Simulation summary

Task: estimate the SevenNet-0 (machine-learned potential) result for SrSbBiO6 (space group P312).
Answer: volume 15.8 Å^3/atom

Task: estimate the GLLB-SC result for orthorhombic Hf2N2Se (space group #71) (remark: doubtful).
Answer: electron effective mass m* 0.52 m_0

Task: estimate the MACE-MPA-0 (machine-learned potential) result for orthorhombic InB3Sb2As2 (space group #38) ((001) plane strained biaxially by -4.5%, remaining dimensions unchanged).
Answer: E(ε) − E(0) 47.84 meV atom⁻¹ and avg. in-plane stress (+ = tension) -9.955 GPa

Task: estimate the HSE06+D3(BJ) result for monoclinic Cd2MgCl6 (space group #12).
Answer: lowest optical phonon frequency at Γ (imaginary shown as negative) 38.94 1/cm

Q: What does r2SCAN+rVV10+SOC give for tetragonal ZnHg2CdTe4 (space group #115) (-1% (110) biaxial strain)?
A: The theoretical energy band gap is 0.18 eV.

Q: What does MACE-MPA-0 (machine-learned potential) give for tetragonal Zn2SiO4 (space group #121)?
A: The volume is 12.9 Å^3/atom.
Measurements on Zn2SiO4 (R-3) find a volume of 12.46 Å³/atom (diffraction).

Q: What does HSE06+BSE give for trigonal Nb2SrBa3O9 (space group #164)?
A: The binding energy E_bind of the lowest momentum-direct exciton is 0.733 eV, the E_X (lowest bright state) is 3.957 eV and the refractive index at 589 nm including excitonic effects is 2.204.

Task: estimate the PBEsol result for orthorhombic Mo2HfSi6 (space group #21).
Answer: lowest optical phonon frequency at Γ (imaginary shown as negative) 131.6 1/cm

Q: What does MACE-MPA-0 (machine-learned potential) give for tetragonal Zn3InAu2 (space group #115)?
A: The elastic modulus C44 is 3.84 GPa and the Hill-averaged Poisson ratio is 0.468.

Task: estimate the r2SCAN+D3(BJ) result for rhombohedral BiOsBa2O6 (space group #148) (uniaxial strain ε = +1.5% along [1-100]) (remark: not the ground state).
Answer: magnetic moment 0.30 μB per atom

Task: estimate the SevenNet-l3i5 (machine-learned potential) result for CdPb2Sn2Te5 (space group Imm2) (on the lattice of MgPb2Sn2Te5) (remark: without LO-TO splitting).
Answer: highest optical phonon frequency at Γ 119 1/cm

Q: What does SOGGA give for rhombohedral Cu2MgBa (space group #166) (in the BaMgAu2 lattice)?
A: The theoretical energy band gap is 0.00 eV.

Task: estimate the PET-OMat-S (machine-learned potential) result for orthorhombic Al3RhCu2 (space group #65).
Answer: volume 13.4 Å^3/atom

Task: estimate the PBEsol result for tetragonal SnPdNi2 (space group #123).
Answer: transverse sound velocity v_t of the polycrystalline aggregate 2.740 km s⁻¹ and θ_D from elastic constants 382.6 K

Q: What does r2SCAN give for monoclinic PtNiCo4Fe6 (space group #12) (remark: doubtful: it relaxed to a cell whose proportions differ from the given one's by over 8%)?
A: The enthalpy of formation is -0.17 eV atom⁻¹.

Task: estimate the PBEsol result for Y6AlGaSe4 (space group C2/m).
Answer: compression modulus 74 GPa

Task: estimate the r2SCAN result for tetragonal Ga2SbS4 (space group #87).
Answer: unit-cell parameter a 7.410 Å, c-axis lattice parameter 6.092 Å, ρ 3.867 g/cm³ and mean NN distance 2.363 Å

Q: What does WC give for V4NbC4 (space group I4/m)?
A: The DOS near E_F (about ±0.2 eV) is 0.686 states/eV per atom.

Q: What does WC give for La2CuSi (space group Pmmm) (on the lattice of La2AgSi)?
A: The DOS near E_F (about ±0.2 eV) is 0.825 states/eV per atom and the average band velocity magnitude at E_F is 3.136 10⁵ m/s.

Task: estimate the LDA result for rhombohedral SnPb3S4 (space group #166) (+2.4% (0001) biaxial strain).
Answer: volume 24.7 Å^3/atom

Task: estimate the optB88-vdW result for orthorhombic PtTe5 (space group #65) (under 3 GPa pressure).
Answer: DOS near E_F (about ±0.2 eV) 0.366 states/eV per atom

Task: estimate the PBEsol+SOC result for L12 Pd3V.
Answer: DOS near E_F (about ±0.4 eV) 1.046 states/eV per atom, largest local magnetic moment (spin contribution) 1.323 Bohr magnetons and largest absolute orbital contribution to an atom's magnetic moment 0.028 Bohr magnetons

Task: estimate the PBEsol result for rhombohedral MnSrF6 (space group #166).
Answer: elastic modulus C44 26.98 GPa, largest local magnetic moment (spin contribution) 2.478 Bohr magnetons, Hill-averaged Poisson ratio 0.342, aggregate compressional wave velocity V_P 4.603 km s⁻¹, transverse sound velocity v_t of the polycrystalline aggregate 2.256 km s⁻¹ and θ_D from elastic constants 326.6 K

Task: estimate the r2SCAN result for monoclinic TiAg3F7 (space group #8).
Answer: volume 13.5 Å^3/atom

Task: estimate the LDA result for tetragonal MoKCs2BrF5 (space group #107) (+1.5% (001) biaxial strain).
Answer: theoretical energy band gap 1.12 eV

Q: What does HSE06 give for cubic AlN (space group #225) (-1% (110) biaxial strain)?
A: The theoretical direct gap E_g,dir is 7.476 eV.
When AlN (F-43m) is measured, the smallest direct gap is 5.93 eV (film, spectroscopic ellipsometry).

Q: What does LDA give for Ti2TaMoSi4 (space group Pmm2) (remark: doubtful: it includes the strain energy of another functional's geometry)?
A: The enthalpy of formation is -0.43 eV atom⁻¹.

Q: What does r2SCAN+D3(BJ) give for monoclinic TaLiF6 (space group #12)?
A: The lowest optical phonon frequency at Γ (imaginary shown as negative) is -36.15 1/cm, the average ε_∞ is 2.096 and the static refractive index n(0) averaged over directions is 1.448.

Task: estimate the GW (G0W0 from HSE06) result for hexagonal SrBa5B2P2O6 (space group #187).
Answer: theoretical energy band gap 3.38 eV

Task: estimate the LAK result for TiSiC2 (space group P63mc).
Answer: electron effective mass m* 0.43 m_0

Task: estimate the PBEsol result for trigonal YLiS2 (space group #156).
Answer: theoretical direct gap E_g,dir 3.014 eV

Task: estimate the r2SCAN-L result for NbWVO9 (space group P3m1).
Answer: magnetic moment 0.17 μB per atom